Crystal & Symmetry & System & Functional & Remark & Result & measured \\
\hline
NaLiNb2O6 & R3 & - & MACE-MPA-0 (machine-learned potential) & - & volume 13 Å3/atom & - \\
mercury chromium sulfide & I4$_1$/amd & Sb atom occupying a Hg lattice site, 1 out of 4 & PBE & doubtful & DOS near E$_F$ (about ±0.4 eV) 0.179 states/eV per atom; electron spin polarization in an energy window around E$_F$ -17.84 % & - \\
titanium monosilicide & Fm$\bar{3}$m & (110)-oriented surface, 10.7 Å thick film & PBE & doubtful: it includes the strain energy of another functional's geometry & E$_{surf}$ 2.0 J/m^2 & - \\
ordered Zr$_{0.5}$Ti$_{0.5}$N & R$\bar{3}$m & neutral vacancy on the N sublattice (next to 6 Ti), 32 atoms/cell & PBE & - & DOS near E$_F$ (about ±0.4 eV) 0.387 states/eV per atom & - \\
K$_2$HgO$_2$ & I4/mmm & (100)-oriented surface, 5.8 Å thick film & revPBE+D3(BJ) & - & electron affinity χ 2.4 eV & - \\
TiAl2 & Cmmm & (010) surface, 18.1 Å film & LDA & - & DOS near E$_F$ (about ±0.2 eV) 0.460 states/eV per atom & - \\
ordered W$_{0.75}$Mo$_{0.25}$Si$_2$ & C2/m & Ga atom occupying a Si lattice site (site 1 of 3), 1 out of 24 & PBE & - & energy of substitution 0.6 eV & - \\
Li$_2$FeCoO$_4$ & C2/m & (010)-oriented surface, 4.2 Å thick film & PBEsol & - & E$_{surf}$ 1.6 J/m^2 & - \\
Ni$_3$Ga$_2$Sn$_2$ & C2/m & (001)-oriented surface, 4.9 Å thick film & LDA & - & DOS near E$_F$ (about ±0.2 eV) 0.664 states/eV per atom & - \\
AgCuIn$_4$ & I422 & Pt atom occupying an Ag lattice site, 1 out of 4 & LDA & - & DOS near E$_F$ (about ±0.4 eV) 0.397 states/eV per atom & - \\
GeSiCSn & R3m & neutral antisite Sn on the Ge sublattice, (0001) biaxial strain ε = -2% (indexed on the ordered crystal's axes), 28 atoms per cell, elemental reference states & optB88-vdW & doubtful: it includes the strain energy of another functional's geometry & formation energy E$_f$ 1.3 eV & - \\
Pb2SnSe3 & I4/mmm & (100) surface, 6.4 Å film & PBEsol & doubtful & work function 4.2 eV & - \\
AlVO4 & I-4m2 & (100) surface, 3.7 Å film & PBE & - & mean NN distance 1.764 Å; geometric slab thickness excluding atomic radii 2.694 Å; separation of the closest pair of atoms 1.680 Å & - \\
Ga$_4$Lu$_3$InO$_{12}$ & R3 & - & PBEsol & - & volume 12 Å3/atom & - \\
Si$_2$CGe & P3m1 & neutral vacancy on the Ge sublattice, +2% biaxial strain in the (0001) plane of the ordered structure, 36-atom supercell & rVV10 & - & DOS near E$_F$ (about ±0.4 eV) 0.213 states/eV per atom & - \\
Sn2SiC & R3m & neutral Si vacancy, 28-atom cell & LDA & - & average outward breathing displacement of the defect's nearest neighbours -0.105 Å; largest atomic shift in the host crystal 0.472 Å & - \\
Cu$_3$Al$_2$ & - & film, in (001) orientation,, t$_{film}$ ≈ 8 Å, surface ∥ parent {210}_cubic, outermost Al → In & LDA (VWN) & - & DOS near E$_F$ (about ±0.2 eV) 0.424 states/eV per atom & - \\
Heusler TiNi$_2$Al & - & neutral vacancy on the Ni sublattice, pure-element reservoirs, 32-atom supercell & r²SCAN & doubtful: it includes the strain energy of another functional's geometry & formation energy E$_f$ 1.4 eV & - \\
TiNbC & P3m1 & neutral vacancy on the Nb sublattice, pure-element reservoirs, 27-atom supercell & PBEsol & - & formation energy E$_f$ 4.8 eV & - \\
ordered InP$_{0.5}$As$_{0.5}$ & R3m & (11$\bar{2}$0)-oriented surface, 4.2 Å thick film & r²SCAN & - & electron affinity χ 3.5 eV & - \\
Al$_6$P$_2$AsSb$_3$ & Pmm2 & Ru atom occupying an Al lattice site (site 5 of 6), 1 out of 24 & r²SCAN & - & lattice parameter a 4.112 Å; lattice parameter b 4.122 Å; lattice constant c 17.70 Å; average distance from the dopant site to its 4 nearest neighbors 2.554 Å; volume change per atom -0.426 % & - \\
ilmenite-type ZnSnO3 & R-3 & (0001) surface, 19.1 Å film & PBE & - & E$_{vac}$ − E$_{VBM}$ 6.9 eV & - \\
PtNiGeSi & Pmn2$_1$ & (100)-oriented surface, 3.5 Å thick film & PBEsol & - & DOS near E$_F$ (about ±0.2 eV) 0.633 states/eV per atom & - \\
LaYGeO$_5$ & Pc & As atom occupying an O lattice site (site 4 of 10), 1 out of 20 & optB88-vdW & - & calculated widest gap in the density of states around E$_F$ 1.706 eV; calculated E$_{LUMO}$ − E$_{HOMO}$ 0.467 eV & - \\
C15 YFe$_2$ & - & Zr atom occupying an Y lattice site, 1 out of 8 & PBE & - & lattice parameter a 7.233 Å; average distance from the dopant site to its 16 nearest neighbors 3.002 Å; volume change per atom -1.193 % & - \\
tantalum(V) oxide & Pmmn & (010)-oriented surface, 19.5 Å thick film & PBEsol & - & calculated electronic band gap 1.0 eV & bulk Ta2O5 (Amm2): band gap 4.0 eV (powder, diffuse reflectance) \\
BiSbI6 & R3 & sheet, 1 layer & PET-OMat-S+D3(BJ) (machine-learned potential) & - & formation energy from the elements -0.7 eV atom⁻¹ & - \\
Cd$_2$HgTe$_3$ & I$\bar{4}$m2 & neutral vacancy on the Hg sublattice, pure-element reservoirs, 30-atom supercell & PET-OMAD-S (machine-learned potential) & - & formation energy E$_f$ 1.6 eV & - \\
ordered Ba$_{0.5}$Sr$_{0.5}$Cd & Fm$\bar{3}$m & - & PBE & - & density ρ 5.143 g/cm3; mean NN distance 3.613 Å; lattice parameter a 8.344 Å; average distance from Sr to its 8 nearest neighbors 3.613 Å; average distance from Ba to its 8 nearest neighbors 3.613 Å & - \\
Ti$_2$HfCN$_2$ & I4/mmm & (110)-oriented surface, 4.4 Å thick film & PBE & - & DOS near E$_F$ (about ±0.2 eV) 0.488 states/eV per atom & - \\
Ni2Cu5 & C2/m & (100) surface, 4.1 Å film & PBE & - & work function 4.3 eV & - \\
Zn3SeTe2 & P3m1 & neutral Se-on-Te antisite (site 2 of 4), 36-atom cell, from the pure elements & r²SCAN & doubtful: it includes the strain energy of another functional's geometry & formation energy E$_f$ -0.6 eV & - \\